{"compound": "Cd3ZnTe4", "space_group": "Amm2", "method": "hybrid DFT (HSE06)", "lowest zone-centre optic mode frequency (negative when imaginary) [cm-1]": 31.97}
{"compound": "AgZnAsO4", "space_group": "I-4, no. 82", "method": "DFT (PBEsol)", "effective mass of electrons [m_0]": 0.33}
{"compound": "CdGa2O4", "space_group": "P-42m, no. 111", "system": "+2.4% biaxial strain in the (001) plane", "method": "r2SCAN+D4", "remark": "without LO-TO splitting", "top zone-centre optical mode [cm-1]": 681}
{"compound": "hexagonal LiIO3", "expt.": "thermal conductivity = 1.27 W/(m K) (in the basal plane, 298 K), thermal conductivity = 1.27 W/(m K) (in the basal plane, 300 K), thermal conductivity = 0.65 W/(m K) (along c, 298 K)", "method": "DFT (PBEsol)", "lowest zone-centre optic mode frequency (negative when imaginary) [cm-1]": 111.6, "mean phonon thermal conductivity κ_ph at a temperature of 300 K [W/m-K]": 2.474, "lattice thermal conductivity κ_⊥ (normal to c) at 300 K [W/m-K]": 2.362, "lattice thermal conductivity κ_L along c at 300 K [W/m-K]": 2.699, "mean phonon thermal conductivity κ_ph at 300 K, excluding phonon-isotope scattering [W/m-K]": 2.479}
{"compound": "Ba3SrCa4Sb4", "space_group": "Amm2, no. 38", "method": "hybrid DFT (HSE06)", "ΔH_mix relative to SrCaSb (I4/mmm) and BaCaSb (I4/mmm) [meV atom⁻¹]": 3.002}
{"compound": "SrCaNI", "space_group": "P-3m1, no. 164", "system": "-1% biaxial strain in the (0001) plane", "method": "r2SCAN+SOC", "energy difference ΔE with respect to the unstrained lattice [meV atom⁻¹]": 1.949, "mean in-plane stress σ_∥ (positive = tensile) [GPa]": -1.278}
{"compound": "K2Na2MgZn3P4", "space_group": "Fmm2, no. 42", "system": "+2% uniaxial strain along [100]", "method": "r2SCAN+D3(BJ)-ATM", "atomic volume [A^3/atom]": 21.2}
{"compound": "Ta5Cu", "space_group": "C2/m, no. 12", "method": "DFT (PBEsol)", "bulk elastic modulus [GPa]": 202}
{"compound": "Cu2TiAs2", "space_group": "P-3m1, no. 164", "method": "MACE-MPA-0 (machine-learned potential)", "remark": "without LO-TO splitting", "top zone-centre optical mode [cm-1]": 208}
{"compound": "Sr2Cu", "space_group": "Pnnm, no. 58", "method": "r2SCAN+D3(BJ)", "density of states within about 0.2 eV of the Fermi energy [states/eV per atom]": 0.667}
{"compound": "MgBi2HfO6", "space_group": "R3, no. 146", "method": "DFT (PBEsol)", "calculated min. direct gap [eV]": 3.159}
{"compound": "BaSr3Mg4", "space_group": "Im-3m", "method": "PET-OMAD-S (machine-learned potential)", "atomic volume [A^3/atom]": 36.1}
{"compound": "HfSn2S4Se2", "space_group": "P-3m1, no. 164", "method": "optB88-vdW", "formation energy from the elements [eV per atom]": -0.86}
{"compound": "Mg2GaSn", "space_group": "I4/mmm, no. 139", "system": "on the lattice of Mg2AlSn", "method": "HISS+SOC", "calculated bandgap energy [eV]": 0.00}
{"compound": "Pb5SSe2Te2", "space_group": "R3m, no. 160", "method": "MGGAC", "orientationally averaged effective hole mass (harmonic average) [m_0]": 0.171}
{"compound": "SiGe3", "space_group": "R3m", "method": "HISS", "calculated bandgap energy [eV]": 1.22}